According to our DFT code (PBEsol), Si: silicon with 3 Si and 1 H added, in charge state +1, structure e9d708 has a relative energy (starting structure = 0) of -0.73 eV. According to PBE, LiIr3 (space group Imm2) has a volume per atom of 13.9 Å³/atom. Measurements on LiIr3 (Imm2) find a volume of 13.57 Å³/atom (diffraction). At the r²SCAN (on a learned potential's structures, which DFT didn't relax again where its forces were small, with any size correction from that potential's own relaxations) level, Al1 Ca1 Ga1 O4 (space group P2₁/m) (ion: Ca, by: vacancy, directions: 1) shows a Ca migration energy Em (vacancy mechanism) of 0.38 eV. According to r²SCAN+rVV10, Ag1 O3 Ta1(011̄5) (space group R3̄c) has a surface energy of 1.33 J/m2. According to band alignment in G0W0 (on r²SCAN's bands), ordered Sn₀.₅Ge₀.₅S(010) (space group Pmc2₁) has a G₀W₀ ionisation potential (IP) of 5.21 eV and a depth of the G0W0 quasiparticle conduction band edge below the vacuum level of 3.72 eV. According to VASP (PBEsol), the 4H polytype of SiC containing 10^20.7 Al dopant atoms/cm³ after growth at 2200 °C with anion share 0.9 has a log₁₀(p/cm⁻³) of 20.70, an acceptor transition level relative to the VBM of 0.160 eV and a μ − μ_sat of 0.00860 eV. According to HSE06, Cu2 I3 Rb1 (space group Cmcm) has a calculated band gap Eg of 3.60 eV. At the r²SCAN level, K2ZrO2(O2) (space group C2/c) shows a calculated band gap Eg of 4.00 eV. At the r²SCAN+rVV10 level, Lu1 Na1 O4 Ti1 (space group P4̄2₁m) shows a formation energy of -3.29 eV atom⁻¹. According to RPBE, Pb1 Pt2 Y1(112̄0) (space group P6₃/mmc) has a C adsorption energy (RPBE) of 2.72 eV, an adsorption energy of CH₃ calculated with the RPBE functional of 0.81 eV and an energy of adsorption of C minus that of CH₃ using the Hammer–Hansen–Nørskov revised PBE (RPBE) functional of 1.91 eV. According to r²SCAN, Cu1 Hg1 Nb2 S4 (space group R3m) has a formation energy of -0.95 eV atom⁻¹. According to PBEsol, 1e15 cm⁻³ doped Al₃InP₄ of thickness 1.05 µm has a formation energy relative to the binaries of 8.6 meV per atom. At the r²SCAN level, Al1 Ca1 H1 Si1 (space group P3m1) shows a mass density of 2.29 g/cm^3, an E_hull (compound itself excluded from the hull) of 5 meV per atom and a cohesive energy of 3.64 eV atom⁻¹. At the DFT code (r²SCAN) level, niobium-doped MoS₂ with a dopant concentration of 10^19.5 cm⁻³, grown at 1100 °C and anion share 0.85 shows a log₁₀(p/cm⁻³) of 19.04, an acceptor transition level relative to the VBM of 0.0980 eV and a μ − μ_sat of -0.906 eV. At the r²SCAN level, Ca1 Co1 Si6 U1 (space group P4mm) shows a maximum local magnetic moment of 1.98 μB, a magnetization of 0.00 T, a magnitude of the spin polarization at the Fermi level of 0.0 % and a min(E_non-FM) − EFM of -70 meV per magnetic atom. At the r²SCAN+rVV10 level, Mo1 N2 (space group P6̄m2) shows a formation energy of -0.48 eV atom⁻¹. At the r²SCAN level, Ba1 Cu2 S2 (space group C2/m) shows a formation energy of -1.10 eV atom⁻¹. According to r²SCAN, Cu2 Gd1 Li1 P2 (space group P3̄m1) has a mass density of 6.46 g/cm^3, an E_hull (compound itself excluded from the hull) of -45 meV per atom, a cohesive energy of 4.26 eV atom⁻¹ and a DOS at the Fermi level of 0.05 per eV per atom. At the the study of a defect in DD-RSH-CAM (on r²SCAN+rVV10's structures) level, a Hᵢ center in Se3 Si1 Tl2 (space group P1̄) shows a donor level below the CBM (DD-RSH-CAM) of 1.07 eV, a DD-RSH-CAM acceptor transition level of the defect relative to the valence band maximum of 1.12 eV and a deepest defect level from the nearest band edge (DD-RSH-CAM) of 1.07 eV. At the TASK level, N3 W1 Y1 (space group Cc) shows a calculated Eg,dir^TASK − Eg,fund^TASK of 0.38 eV. At the r²SCAN level, Cu1 Ho1 Si1 (space group P6₃/mmc) (remark: 4f levels left out) shows a calculated band gap Eg of 0.00 eV. At the r²SCAN+D4 level, I1 Nb1 O6 (space group P312) shows a mass density of 4.41 g/cm^3 and an E_hull (compound itself excluded from the hull) of 189 meV per atom. At the DFT code (r²SCAN) level, zinc-doped CuInSe₂ with a dopant concentration of 10^18 cm⁻³, grown at 600 °C with anion and copper shares of 0.9 and 1 respectively (remark: in holes, at the solubility limit) shows a log10 of the doping limit per cubic centimeter of 21.08. At the r²SCAN level, Au1 Ba1 Ge1 (space group P6₃/mmc) shows a volume per atom of 28.2 Å³/atom. According to r²SCAN+rVV10, B3 Cd2 Ir4 (space group Pmm2) has a magnetization M of 0.00 Bohr magnetons per atom. According to r²SCAN, Ba2RhPt (space group P-3m1) has a volume per atom of 30.2 Å³/atom. At the r²SCAN level, Os1 Si1 Th1 (space group P4/nmm) shows a volume per atom of 20.8 Å³/atom. According to VASP (mBJ), 1e15 cm⁻³ doped Al₃InAs₄ of thickness 1 µm has a breakdown voltage VB of 51.1 V, an Eth for electron-initiated impact ionization of 3.15 eV, an electron vd at breakdown of 0.511 10⁷ cm/s and an electric field at αp = 10⁴ cm⁻¹ of 0.587 MV/cm. At the VASP (PBEsol with hybrid band edges) level, GaSb grown in a hydrogen ambient (10^−3 bar, 400 °C, anion share 0.4) with Zn at a doping level of 10^18.2 cm⁻³ and given a post-growth anneal at 350 °C (remark: in holes, at the solubility limit) shows a log10 of the doping limit per cubic centimeter of 19.90. According to r²SCAN, Ca2 Ir1 Mn1 Si2 (space group P4̄m2) has a calculated band gap Eg of 0.00 eV. According to r²SCAN, Ir1 Pt1 Zr1 (space group Pnma) has a magnetization M of 0.00 Bohr magnetons per atom. According to r²SCAN+rVV10, K1 Li1 O1 (space group Cmce) has a magnetization M of 0.00 Bohr magnetons per atom.